First-principles data

orthorhombic perovskite potassium niobate (starting from the Amm2 structure) was studied in DFT (PBEsol), where its volume equals 12.8 Å³ per atom. Measurements on it find a volume of 12.94 Å³/atom (diffraction).

monoclinic Cd3ZnS4 (Cm) (under uniaxial strain of -2.4% in the [100] direction) was studied in optB88-vdW, where its volume equals 24.4 Å³ per atom.

Within MACE-MPA-0 (machine-learned potential), orthorhombic Ge2S3Se (Imm2) is found to have a volume of 20.7 Å³ per atom.

Within r2SCAN meta-GGA, rocksalt lutetium monoselenide (Fm-3m) is found to have a volume of 21.9 Å³ per atom. Measurements on LuSe (Fm-3m) find a volume of 21.67 Å³/atom (diffraction).

Within DFT (PBEsol), tetragonal CuIn2Sn2 (I4/mmm) is found to have a volume of 22.8 Å³ per atom.

orthorhombic VNbO4 (Cmmm) was studied in SevenNet-0 (machine-learned potential), where its volume equals 11.7 Å³ per atom.

Within DFT (PBE), Rb4PCl (P-6m2) is found to have a volume of 39.0 Å³ per atom.

monoclinic AgCu2Sn (Pm) was studied in PBE+D3(BJ), where its volume equals 15.8 Å³ per atom.

Within DFT (PBEsol), C14 ZrMn2 (P6_3/mmc) (under uniaxial strain of +0.75% in the [11-20] direction) is found to have a volume of 13.8 Å³ per atom.

Within DFT (PBEsol), tetragonal lithium hexafluoroplatinate(IV) (P4_2/mnm) (biaxial ε_∥ = +3%, (001) plane) is found to have a volume of 11.4 Å³ per atom. In experiments on unstrained Li2PtF6 (P42/mnm), the volume is 10.93 Å³/atom (150 K, diffraction).

Within PBEsol+D3(BJ), orthorhombic SnGeO4 (Cmmm) (biaxial ε_∥ = +2%, (001) plane) is found to have a volume of 11.2 Å³ per atom.

hexagonal YAgO2 (P6_3/mmc) (biaxial ε_∥ = +3.6%, (0001) plane) was studied in optB88-vdW, where its volume equals 17.6 Å³ per atom.

TiHfCN (R-3m) (-1% uniaxial strain along [11-20]) was studied in PET-OMAD-S (machine-learned potential), where its volume equals 10.7 Å³ per atom.

orthorhombic GdCoB4 (Pbam) was studied in PBE+U, where its volume equals 9.7 Å³ per atom.

Within DFT-LDA, Mo2S2SeTe (P3m1) is found to have a volume of 19.1 Å³ per atom.

Within r2SCAN+rVV10, Li2NbBiO6 (R-3) is found to have a volume of 11.1 Å³ per atom.

monoclinic Sc5InN6 (C2/m) (biaxial ε_∥ = +1.6%, (001) plane) was studied in DFT (PBE), where its volume equals 12.0 Å³ per atom.

NaTaO2S (P4/mmm) was studied in DFT (PBEsol), where its volume equals 15.2 Å³ per atom.

rocksalt titanium nitride (Fm-3m) was studied in DFT (PBE), where its volume equals 9.6 Å³ per atom. When TiN (Fm-3m) is measured, the volume is 9.49 Å³/atom (diffraction).

Within PET-MAD-S 1.6 (machine-learned potential), hexagonal Na2V3S6Te (P-62m) is found to have a volume of 18.9 Å³ per atom.

Within DFT (PBEsol), NiC6 (P6/mmm) is found to have a volume of 8.2 Å³ per atom.

Within PET-OMat-S (machine-learned potential), cubic Ni2ZnTi (Fm-3m) is found to have a volume of 12.6 Å³ per atom.

monoclinic MoCrO3S3 (Pm) was studied in PBE+D3(BJ), where its volume equals 20.6 Å³ per atom.

ZrTa3Nb4N8 (P3m1) (+1.5% biaxial strain in the (0001) plane) was studied in DFT (PBE), where its volume equals 11.1 Å³ per atom.

ZrNbN2 (P3m1) was studied in r2SCAN meta-GGA, where its volume equals 11.4 Å³ per atom.

TiTaC2 (Imma) was studied in DFT (PBEsol), where its volume equals 10.5 Å³ per atom.

orthorhombic RuCoAs (Pnma) was studied in DFT (PBE), where its volume equals 13.1 Å³ per atom.

Cs2SeBrF6 (Fm-3m) was studied in r2SCAN meta-GGA, where its volume equals 22.4 Å³ per atom.

Within DFT (PBEsol), cubic La2FeAlO6 (Fm-3m) (pressure: 5 GPa) (remark: doubtful) is found to have a volume of 10.5 Å³ per atom.

Within DFT (PBEsol), tetragonal La2RuAlO6 (I4/m) is found to have a volume of 11.5 Å³ per atom.

CuGaO2 (Pna21) (-1% biaxial strain in the (100) plane) was studied in PET-OMat-S (machine-learned potential), where its volume equals 12.2 Å³ per atom. When unstrained CuGaO2 (Pna21) is measured, the volume is 11.90 Å³/atom (293 K, diffraction).

zirconium thallium carbide MAX phase (biaxial ε_∥ = -1.5%, (11-20) plane) was studied in DFT (PBEsol), where its volume equals 17.6 Å³ per atom.